- SrCaFeSnO6 in F-43m: LAK (remark: doubtful: it includes the strain energy of another functional's geometry) formation energy per atom -2.34 eV atom⁻¹
- Fe3Co2Ni in P-3m1: r²SCAN formation energy per atom -0.13 eV atom⁻¹
- SrW2S6 in C2/m: DFT-LDA (remark: doubtful: it includes the strain energy of another functional's geometry) formation energy per atom -0.94 eV atom⁻¹
- RbTaP2O8 in C2/m: GGA-PBEsol formation energy per atom -2.57 eV atom⁻¹
- fluorite-type SiO2: MACE-MPA-0 (machine-learned potential) (remark: doubtful: it includes the strain energy of another functional's geometry) formation energy per atom -1.81 eV atom⁻¹; vs lab value: SiO2 (P3121): formation enthalpy = -910.9 kJ/mol (298 K, Kubaschewski thermochemical tables)
- BaCaCdSb2 in Cmc21: PBEsol+D3 (remark: doubtful: it includes the strain energy of another functional's geometry) formation energy per atom -0.94 eV atom⁻¹
- SrMg2Au2Al2 in R-3m: optB88-vdW (remark: doubtful: it includes the strain energy of another functional's geometry) formation energy per atom -0.53 eV atom⁻¹
- Hg4MgSe2Te3 in R3m: HSE (remark: doubtful: it includes the strain energy of another functional's geometry) formation energy per atom -0.47 eV atom⁻¹
- FeNiPt6 in I4/mmm: r²SCAN formation energy per atom -0.20 eV atom⁻¹
- Sn2Hg2SSeTe2 in R3m: GGA-PBEsol formation energy per atom -0.22 eV atom⁻¹
- Ni2CuGa in P4/mmm: GGA-PBEsol formation energy per atom -0.30 eV atom⁻¹
- Sc5PdGa4 in P4/mmm: HSE formation energy per atom -0.73 eV atom⁻¹
- NbCdI4 in C2/m: rev-vdW-DF2 formation energy per atom -0.64 eV atom⁻¹
- rosiaite-type SrSb2O6: GGA-PBEsol formation energy per atom -2.02 eV atom⁻¹
- Mg3HgTeSe3 in Imm2: HSE formation energy per atom -1.05 eV atom⁻¹
- Mg2CrTaN4 in P2/m: GGA-PBEsol formation energy per atom -1.08 eV atom⁻¹
- RuP4 in C2221: WC (remark: doubtful: it includes the strain energy of another functional's geometry) formation energy per atom -0.49 eV atom⁻¹
- Hf2NbNi4Ge4 in Immm: r²SCAN formation energy per atom -0.59 eV atom⁻¹
- ZnGa2SiO6 in P-6m2: MACE-MPA-0 (machine-learned potential) (remark: doubtful: it includes the strain energy of another functional's geometry) formation energy per atom -1.88 eV atom⁻¹
- ZrTa2SiC4 in P3m1: r²SCAN-L formation energy per atom -0.11 eV atom⁻¹
- W2AuAl in I4/mmm: r²SCAN formation energy per atom 0.18 eV atom⁻¹
- BeMg2SeTe2 in Imm2: HSE formation energy per atom -0.90 eV atom⁻¹
- ZrPt2Si2 in I4/mmm: GGA-PBEsol formation energy per atom -0.89 eV atom⁻¹
- Co4VGe in Pmc21: PET-OMat-S (machine-learned potential) formation energy per atom -0.15 eV atom⁻¹
- Zn6S5Te in C2: DFT-LDA (remark: doubtful: it includes the strain energy of another functional's geometry) formation energy per atom -0.82 eV atom⁻¹
- W5Co in Cmmm: GGA-PBEsol formation energy per atom 0.15 eV atom⁻¹
- In6N2P3As in Cm: PET-OMat-S (machine-learned potential) formation energy per atom -0.04 eV atom⁻¹
- Ti2NbMoSe8 in Cm: r²SCAN+rVV10 (remark: doubtful: it includes the strain energy of another functional's geometry) formation energy per atom -0.96 eV atom⁻¹
- Ca2GeAs2 in Cmc21: GGA-PBEsol formation energy per atom -0.82 eV atom⁻¹
- NpSi3 in P4/mmm: GAM formation energy per atom -1.09 eV atom⁻¹
- LiGe2P3 in Cc: GGA-PBEsol formation energy per atom -0.16 eV atom⁻¹
- HfVF6 in I4/mmm: rSCAN (remark: doubtful: it includes the strain energy of another functional's geometry) formation energy per atom -3.76 eV atom⁻¹